{"compound": "triphylite (FeLiPO₄)", "method": "HSE", "site magnetic moment (max.) [Bohr magnetons]": 3.46, "Js [T]": 0.00, "min(E_non-FM) − EFM [meV per magnetic atom]": -13, "experiment": "ordered moment = 4.09 μB (olivine, orthorhombic, for Fe, quoted from earlier work), saturation moment per atom = 0.6286 μB (orthorhombic olivine, single crystal, in a saturating field, 5 K, pulsed-field magnetization)"}
{"compound": "monoclinic SbAs", "space_group": "P2/m", "method": "r2SCAN+rVV10", "B0 [GPa]": 37}
{"compound": "monoclinic CrSi₃", "space_group": "P2/c", "method": "r²SCAN", "mass per unit volume [g/cc]": 4.01, "signed distance to the hull of all other phases (positive above) [meV per atom]": 101, "cohesive energy (E_coh) [eV per atom]": 4.47, "DOS at EF [per eV per atom]": 0.05}
{"compound": "tetragonal W₂NdO₇", "space_group": "I4/mmm", "method": "r²SCAN", "ΔHf [eV per atom]": -2.6}
{"compound": "gamma′-PtFe₃N(111)", "method": "r²SCAN", "work function φ [eV]": 5.3}
{"compound": "MgPdSb2Te2", "space_group": "P21", "system": "no spin", "method": "r2SCAN+rVV10", "cell volume per atom [Å³/atom]": 26}
{"compound": "tetragonal Co₉NaSi₄(001)", "space_group": "I4/mcm", "method": "r²SCAN", "surface energy σ [J m-2]": 2.0}
{"compound": "orthorhombic GaSc₂N₃", "space_group": "Imm2", "method": "r²SCAN", "cell volume per atom [Å³/atom]": 11}
{"compound": "triclinic GeTa₂Te₆", "space_group": "P1̄", "system": "non-spin-polarized", "method": "r2SCAN+rVV10", "calculated bandgap [eV]": 0.0}
{"compound": "trigonal Zn₅Ta₃Ba", "space_group": "P3̄m1", "method": "r²SCAN", "cell volume per atom [Å³/atom]": 21}
{"compound": "orthorhombic GaNb₃Ge", "space_group": "Pmc2₁", "method": "r²SCAN", "net magnetization [μ_B/atom]": 0.0}
{"compound": "GaPO4", "space_group": "C2221", "method": "r²SCAN", "net magnetization [μ_B/atom]": 0.0}
{"compound": "orthorhombic MnLiP", "space_group": "Pbam", "method": "HSE", "calculated bandgap [eV]": 1.2}
{"compound": "monoclinic LiSr₂LaBe₂C₆O₁₈", "space_group": "C2", "method": "r²SCAN", "mass per unit volume [g/cc]": 3.38, "signed distance to the hull of all other phases (positive above) [meV per atom]": 54, "cohesive energy (E_coh) [eV per atom]": 6.02}
{"compound": "orthorhombic Ir₄Co₁₃B₂", "space_group": "Cmmm", "system": "double counting: fixed, bands: r2scan, kelvin: 600", "method": "r2SCAN+DMFT at 600 K with a fixed double counting, paramagnetic", "DMFT spectral gap in the paramagnetic state [eV]": 0.0}
{"compound": "Sr8Mo8O23", "space_group": "I4/mmm", "method": "r²SCAN", "site magnetic moment (max.) [Bohr magnetons]": 0.84, "Js [T]": 0.01, "absolute value of the spin polarization at EF [%]": 54}